DFT results

crystal, symmetry, system, method, remark, result, observed
indium tantalum oxide (InTaO3), "R-3, rhombohedral", -, r²SCAN, -, cell volume per atom 17.6 Å3/atom, -
V-Cr-Ru compound V4CrRu, "Cmmm, orthorhombic", -, G0W0 from r2SCAN, -, "G₀W₀ IMFP for 2 eV electrons 2.4 nm; G₀W₀ IMFP for 5 eV electrons 1.1 nm; hot-hole lifetime at 2 eV (G0W0) 5.4 fs; hole λ_inel (2 eV, G₀W₀) 1.1 nm", -
O5Si2Tl2, "Fm-3m, cubic", -, r²SCAN, -, formation energy per atom -2.32 eV/atom, -
KNbO2F2, Ama2, -, r²SCAN, -, cell volume per atom 15.6 Å3/atom, -
CO3Sc4, "R-3m, rhombohedral", -, "r2SCAN, for the best-conducting or the mean polarisation", above a zero of ε1 at 2.47 eV that is too damped to count, first plasmon energy E_p (best-conducting or mean polarisation) 13.36 eV, -
Pa-U-Ti compound PaUTi, "P-3m1, trigonal", -, r²SCAN, -, cell volume per atom 20.0 Å3/atom, -
Ge4S6Si, "Cc, monoclinic", -, r2SCAN+rVV10, -, shear modulus G 8 GPa; elastic modulus 20 GPa, -
HgSi2O5, P21/c, -, r2SCANh, -, theoretical electronic band gap 4.78 eV, -
ZrN (zirconium nitride), "R-3m, rhombohedral", -, r²SCAN, -, cell volume per atom 12.1 Å3/atom, ZrN (Fm-3m): volume 11.99 Å³/atom (diffraction)
inverse trirutile O6V2W, -, -, r2SCAN+U, -, formation energy per atom -2.42 eV/atom, -
Zn-Ga compound ZnGa3, "P4_2/mnm, tetragonal", -, r²SCAN, -, cell volume per atom 19.1 Å3/atom, -
TlBO2 (thallium metaborate), "R-3, rhombohedral", -, r2SCAN+rVV10, -, bulk modulus B 24 GPa, -
Mg-Ni-Ga compound Mg2NiGa, "F-43m, cubic", -, r²SCAN, -, lowest of the three principal plasma energies 6.30 eV; second-largest principal plasma energy ħω_p as a fraction of the largest 1; solar absorptivity of a planar surface 39 %; visible light transmittance of a film 10 nm thick 13 %; LSPR quality factor −ε′/ε″ (λ = 633 nm) 0.00; reflectance (633 nm) 57 %, -
ordered PbZr0.75Ti0.25O3, "Cm, monoclinic", (001) facet, r²SCAN, may be polar, surface energy 1.02 J/m², -
TaNb2Se, P4/nmm, -, GGA-PBEsol, -, bulk modulus B 84 GPa, -
CdTa2O6 (cadmium metatantalate), "Pnma, orthorhombic", -, r²SCAN, -, ρ 8.57 g cm⁻³; decomposition energy (negative if stable) 11 meV/atom; atomization energy per atom 6.52 eV/atom, -